According to r²SCAN, ordered Sr$_{0.25}$Ba$_{0.75}$S in P4/mmm, #123 has a V/N of 31.8 Å³ per atom.

At the r2SCAN+rVV10+SOC level, In$_4$Sn$_4$BiSb$_3$ in P$\bar{4}$3m, #215 shows a V/N of 32.1 Å³ per atom.

At the WC level, Rb$_2$PbCd$_2$Se$_4$ in C2/m, #12 shows a V/N of 30.0 Å³ per atom.

According to r²SCAN, LaNiGe in P$\bar{6}$m2, #187 has a V/N of 21.3 Å³ per atom.

At the PET-MAD-S 1.6 (machine-learned potential) level, ZnGa$_6$SiN$_8$ in P$\bar{4}$2m, #111 shows a V/N of 11.1 Å³ per atom.

According to r²SCAN, TiMo$_2$ in Cmme, #67 has a V/N of 16.0 Å³ per atom.

According to r²SCAN, Sc$_2$AlN$_3$ in I4/mmm, #139 (+0.75% uniaxial strain parallel to [001]) has a V/N of 10.6 Å³ per atom.

According to PET-MAD-S 1.6+D3(BJ) (machine-learned potential), Cd4ZnSe2Te3 in R3m has a V/N of 30.7 Å³ per atom.

At the r2SCAN+rVV10 level, SnPb3Se2Te2 in R3m shows a V/N of 30.9 Å³ per atom.

At the r²SCAN level, Ca4AsS2Cl in I4/mmm shows a V/N of 24.5 Å³ per atom.

At the PET-MAD-S 1.6 (machine-learned potential) level, WRhCu$_2$ in P4/mmm, #123 shows a V/N of 13.4 Å³ per atom.

According to vdW-DF, Ti$_3$Rh in Cmcm, #63 has a V/N of 16.4 Å³ per atom.

At the GGA-PBEsol level, Ag$_2$CdGeS$_4$ in I$\bar{4}$2m, #121 (+2% uniaxial strain parallel to [100]) shows a V/N of 22.4 Å³ per atom.

At the r2SCAN+D3(BJ)-ATM level, CdGa$_4$Bi$_4$Te in R3m, #160 shows a V/N of 32.2 Å³ per atom.

According to rev-vdW-DF2, ordered InBr$_{0.5}$Cl$_{0.5}$ in Pm, #6 has a V/N of 30.8 Å³ per atom.

At the r2SCAN-L level, Ta$_2$AlSn$_3$ in Fmm2, #42 shows a V/N of 22.3 Å³ per atom.

At the AM05 level, GaAl4Sb5 in Cm shows a V/N of 29.4 Å³ per atom.

According to HSE, Ni4NbWAl6 in C2/m has a V/N of 13.3 Å³ per atom.

At the r2SCAN+rVV10 level, TiNiIn in P6$_3$/mmc, #194 shows a V/N of 15.4 Å³ per atom.

According to LAK, CaAg5Ga in I-4m2 has a V/N of 21.0 Å³ per atom.

According to DFT-LDA, TiPdCuIn in F$\bar{4}$3m, #216 has a V/N of 14.9 Å³ per atom.

According to GGA-PBEsol, KInCl$_3$ in R3, #146 has a V/N of 30.8 Å³ per atom.

At the MACE-MPA-0 (machine-learned potential) level, AgGe2P3 in Cm shows a V/N of 20.9 Å³ per atom.

At the GGA-PBEsol level, RuAl in P213 shows a V/N of 13.7 Å³ per atom. Measurements on RuAl (Pm-3m) find a volume of 13.39 Å³/atom (diffraction).